Computed values

Crystal	Space group	Case	Method	Remark	Result	measured
DyCuSi	P6_3/mmc, no. 194	-	r2SCAN	-	mean atomic volume 18.4 Å^3/atom	volume 18.40 Å³/atom (diffraction)
CsSnBi	Imm2, no. 44	temperature: 300	r2SCAN	-	lattice thermal conductivity along the most conductive direction at 300 K (BTE, r2SCAN) 0.26 W/m-K; average lattice thermal conductivity κ_L at 300 K without isotope scattering (Boltzmann transport equation, r2SCAN) 0.25 W/m-K; four-phonon contribution to the total scattering rate of heat-carrying phonons at 300 K (BTE, r2SCAN) 14.8 %; Λ at κ_cum/κ_L = 0.5 (r2SCAN phonon BTE, 300 K) 12.2 nm; aa component of the lattice thermal conductivity tensor at 300 K (BTE with r2SCAN force constants) 0.26 W/m-K; r2SCAN lattice thermal conductivity κ_L in the b direction at 300 K from the phonon Boltzmann equation 0.25 W/m-K	-
Nb2B	P4_2/mnm, no. 136	(210) surface plane	r2SCAN	-	workfunction 4.24 eV	-
MgAl2S4	R-3m	-	rev-vdW-DF2	-	mean atomic volume 20.7 Å^3/atom	MgAl2S4 (Pnma): volume 19.10 Å³/atom (diffraction)
Cu3Hg2Ga3Ge4Te16	P-4	temperature: 300	Boltzmann equation in r²SCAN	-	Tr(κ_L)/3 at 300 K from DFT (r2SCAN) and the Boltzmann transport equation 1.44 W/m-K; lattice thermal conductivity along the least conductive direction at 300 K (BTE, r2SCAN) 1.35 W/m-K; ratio of κ_L in the most conductive direction to that in the least conductive at 300 K (Boltzmann transport, r²SCAN) 1.21; mean relative phonon linewidth at 300 K (BTE, r2SCAN) 1.67 %; Wigner coherence term as a fraction of the total lattice thermal conductivity at 300 K (r2SCAN, Boltzmann transport) 6.79 %	-
NbBO4	I41/amd	gap: HSE06, wavelength: 400, thickness: 500	r²SCAN with independent particles and HSE06's gap, where absorption reaches 1 per μm	by direct transitions alone, 0.21 eV above the indirect gap	optical absorption edge taken at α = 1 μm⁻¹ 4.45 eV	-
MnGe2O6	P4_2/mnm, no. 136	-	HSE06	-	formation energy from the elements -1.67 eV/atom	-
rutile manganese dioxide	-	-	HSE06	-	calculated E_g^dir 2.20 eV; mass density 5.29 g/cc; E_compound − E_competing phases -33 meV per atom	band gap 0.26 eV (β), density 5 g/cm³ (pyrolusite, specific gravity)
CuPdBrCl3	Pbam, no. 55	-	r²SCAN+rVV10	-	magnetic moment 0.00 μB per atom	-
hexagonal barium titanate	-	-	HSE06	-	formation energy from the elements -3.22 eV/atom	BaTiO3 (P4mm): formation enthalpy -1659.8 kJ/mol (298 K)
CaGe3Se4	R3m, no. 160	-	B3LYP	-	calculated E_g^dir 1.92 eV; calculated band gap with SOC 1.76 eV; mass density 4.45 g/cc; E_compound − E_competing phases 43 meV per atom	-
ScHfIrPtSb2	R3m, no. 160	-	r2SCAN	-	mass density 11.22 g/cc; E_compound − E_competing phases 13 meV per atom; cohesive energy 5.88 eV/atom	-
CaLuHf2N4	P2/m, no. 10	-	r2SCAN	-	magnetic moment 0.00 μB per atom	-
SrLaOs2Ir2Si4	P4mm, no. 99	-	r2SCAN	-	mean atomic volume 17.8 Å^3/atom	-
ordered CdSe1.5S0.5	P2_1, no. 4	temperature: 300	Boltzmann equation in r²SCAN+rVV10	-	Tr(κ_L)/3 at 300 K from DFT (r2SCAN) and the Boltzmann transport equation 1.64 W/m-K; lattice thermal conductivity along the least conductive direction at 300 K (BTE, r2SCAN) 1.59 W/m-K; ratio of κ_L in the most conductive direction to that in the least conductive at 300 K (Boltzmann transport, r²SCAN) 1.08; mean relative phonon linewidth at 300 K (BTE, r2SCAN) 3.91 %; Wigner coherence term as a fraction of the total lattice thermal conductivity at 300 K (r2SCAN, Boltzmann transport) 12.92 %	-
Ti10CuGa2Sb5	Cm, no. 8	(010) surface plane	r²SCAN+rVV10	-	workfunction 4.44 eV	-
Li3Ba2NbN4	C2/c	-	HSE06	-	mean atomic volume 15.3 Å^3/atom	-
ZnSb2	P2_1/c, no. 14	temperature: 600, bands: hse06, carriers: electrons, doping: 19	AMSET without the carriers' screening of phonons (r²SCAN's bands fitted to HSE06's, with spin-orbit coupling)	-	intrinsic electron–polar-phonon scattering rate at 600 K 15.8 per ps; AMSET-predicted Seebeck coefficient α at 600 K for 10¹⁹ cm⁻³ electron doping -355 uV/K	-
Cs2HgSnSe4	I-42m	-	r²SCAN+rVV10	-	magnetic moment 0.00 μB per atom	-
Sr3InAs3	Pnma, no. 62	(100) surface plane	r²SCAN+rVV10	-	ionization potential (IP) 3.20 eV	-
Ba2ScIrO6	Fm-3m, no. 225	-	r2SCAN	-	mass density 7.47 g/cc; E_compound − E_competing phases -76 meV per atom; cohesive energy 5.87 eV/atom; N(E_F) 0.28 per eV per atom	-
ordered MnGe0.5Si0.5	P2_1, no. 4	(10-1) surface plane	r2SCAN	-	specific surface energy 1.30 J/m^2	-
CoOCl	Pmmn	-	r²SCAN+U+rVV10	-	modulus of rigidity (G) 29 GPa; Young's modulus of elasticity 71 GPa	-
RuIr3O8	Immm, no. 71	-	r2SCAN	-	average interband ε_2 from 800 to 2500 nm 15.5; average 700–1350 nm optical absorption per particle volume for a small spherical nanoparticle in water 14.3 μm² per μm³; average 400–700 nm optical absorption per particle volume for a small spherical nanoparticle in water 17.1 μm² per μm³	-